According to r²SCAN, N6Nb3Zr (P2_1/m) has a bulk modulus K of 270 GPa.
According to r²SCAN, MgNi6Si4 (R-3m) has a bulk modulus K of 183 GPa.
At the r²SCAN level, CFO3Rb3 (R-3c) shows a bulk modulus K of 29 GPa.
At the r²SCAN level, Hg2Cd2ZnTe5 (I-4m2) shows a bulk modulus K of 42 GPa.
At the r²SCAN level, O32Sc8V7W (P1) shows a bulk modulus K of 159 GPa.
At the r²SCAN+rVV10 level, Cs2Mg3P4Sn (Cm) shows a bulk modulus K of 39 GPa.
At the GGA-PBEsol level, 211 MAX phase AlCNb2 shows a bulk modulus K of 184 GPa. As measured, AlCNb2 (P63/mmc) has a bulk modulus of 165 GPa (polycrystal, ultrasonic speeds of sound).
At the r²SCAN+rVV10 level, Al3C3Lu (P6_3/mmc) shows a bulk modulus K of 175 GPa.
According to r²SCAN, Cs3ErTe3 (C2/m) has a bulk modulus K of 12 GPa.
At the r²SCAN level, N4YZr3 (Pm-3m) shows a bulk modulus K of 239 GPa.
According to r²SCAN, Si2Y (I4/mmm) has a bulk modulus K of 88 GPa.
At the r²SCAN level, Ge4LaMn6Sn2 (P6/mmm) shows a bulk modulus K of 70 GPa.